Computed values

DFT-PBEsol predicts that a (0 0 1) slab of sodium thioarsenate (Na₃AsS₄) (P4̄2₁c, no. 114) (14.4-Å-thick slab) has an electron affinity of 4.2 eV.

revPBE+D3 gives a (112̄0) slab of gallium aluminum phosphide GaAlP₂ (P3m1, no. 156) (9.7-Å-thick slab) an electron affinity of 3.8 eV.

HSE06@PBE predicts that CuPt-type InAlP₂(112̄0) (8.1-Å-thick slab) has an electron affinity of 3.8 eV.

DFT-PBEsol gives tetragonal zircon bismuth vanadate(1 1 0) (7.7-Å-thick slab) an electron affinity of 5.3 eV.

In experiments on SrSe (Fm-3m), the electron affinity is 1.77 eV (temperature dependence of conductivity and thermionic emission). DFT-PBEsol predicts that rock-salt strontium selenide(1 1 0) (8.8-Å-thick slab) has an electron affinity of 2.2 eV.

DFT-r2SCAN gives an ultrathin sheet of Hf₃S₃Te₂Se (P31m, no. 157) (1L nanosheet) an electron affinity of 4.8 eV.

HSE06@PBE predicts that B1 cesium chloride(0 0 1) (10.4-Å-thick slab) has an electron affinity of 0.9 eV.

DFT (LDA) gives an ultrathin sheet of Bi₂Sb₄Te₉ (Cm, no. 8) (1L nanosheet) an electron affinity of 4.4 eV.

PBE0@PBE predicts that an ultrathin sheet of silver nitrite (AgNO₂) (Imm2, no. 44) (1L nanosheet) has an electron affinity of 4.4 eV.

DFT-PBEsol gives the (100) surface of HfTiO4 (C2/m) (10.0 Å film) an electron affinity of 4.0 eV.

PBE+D3 predicts that GeSiO₄(0 1 0) (Pmn2₁, no. 31) (17.3-Å-thick slab) has an electron affinity of 5.2 eV.

DFT-r2SCAN gives orthorhombic copper germanium selenide(1 0 0) (10.1-Å-thick slab) an electron affinity of 5.1 eV.

HSE06@PBE predicts that the (11-20) surface of In3P2As (P3m1) (4.2 Å film) has an electron affinity of 3.3 eV.

revPBE gives a (110) thin film of aluminum nitride (AlN) (ca. 11 Å thick, outermost aluminum exchanged for indium) an electron affinity of 3.9 eV.

DFT-PBEsol gives InAlPBi(112̄0) (R3m, no. 160) (6.5-Å-thick slab) an electron affinity of 4.7 eV.

Measurements on ZnTe (F-43m) find an electron affinity of 3.53 eV. HSE06@PBE predicts that a (1 1 0) slab of zinc telluride (ZnTe) (8.5-Å-thick slab) has an electron affinity of 2.9 eV.

In experiments on CdSe (P63mc), the electron affinity is 4.95 eV (approximate value). DFT-PBE gives zinc-blende cadmium selenide(1 1 0) (6.6-Å-thick slab) an electron affinity of 4.2 eV.

DFT-r2SCAN predicts that a sheet of NiGa2S4 (P-3m1) (2 layers) (remark: not the ground state) has an electron affinity of 3.7 eV.

Experiment gives ZnSe (F-43m) an electron affinity of 4.09 eV (approximate value). PBE0@PBE predicts that 2H-zinc selenide(112̄0) (6.0-Å-thick slab) has an electron affinity of 2.9 eV.

DFT-PBEsol gives the (11-20) surface of BAlN2 (P3m1) (4.3 Å film) an electron affinity of 3.1 eV.

DFT-PBE gives a sheet of BiSbTe2Se (remark: doubtful) an electron affinity of 4.3 eV.

PBE+D3(BJ) gives a (100) thin film of barium hydride chloride (BaHCl) (ca. 9 Å thick, outermost barium exchanged for strontium) an electron affinity of 1.6 eV.

PW91 predicts that a (112̄0) slab of copper indium oxide (CuInO₂) (R3m, no. 160) (3.4-Å-thick slab) has an electron affinity of 4.2 eV.

HSE06@PBE predicts that a sheet of SnGeSSe3 (Cm) (2 layers) (remark: doubtful) has an electron affinity of 5.5 eV.

DFT-PBEsol predicts that a (100) film of YPO4 (about 10 Å thick) has an electron affinity of 2.3 eV.

HSE06@PBE predicts that an ultrathin sheet of boron arsenide (BAs) (P3m1, no. 156) (3-layer-thick film) has an electron affinity of 4.2 eV.

DFT-PBE predicts that the (100) surface of LaCuOSe (P4/nmm) (6.0 Å film) has an electron affinity of 2.2 eV.

r²SCAN+rVV10 gives a (001) thin film of lead sulfide (PbS) (ca. 12 Å thick, outermost lead exchanged for cadmium) an electron affinity of 4.6 eV.

DFT-r2SCAN predicts that the (11-20) surface of CdZn4S5 (R3m) (3.8 Å film) has an electron affinity of 3.3 eV.

HSE06@PBE predicts that a (0 1 0) slab of gallium aluminum phosphide Ga₂AlP₃ (Imm2, no. 44) (11.7-Å-thick slab) has an electron affinity of 4.1 eV.

revPBE+D3(BJ) predicts that a (112̄0) slab of magnesium cadmium zinc sulfide MgCdZn₃S₅ (R3m, no. 160) (7.8-Å-thick slab) has an electron affinity of 3.1 eV.

DFT-PBE predicts that Li₂HOI(0 0 1) (Pnma, no. 62) (9.9-Å-thick slab) has an electron affinity of 2.0 eV.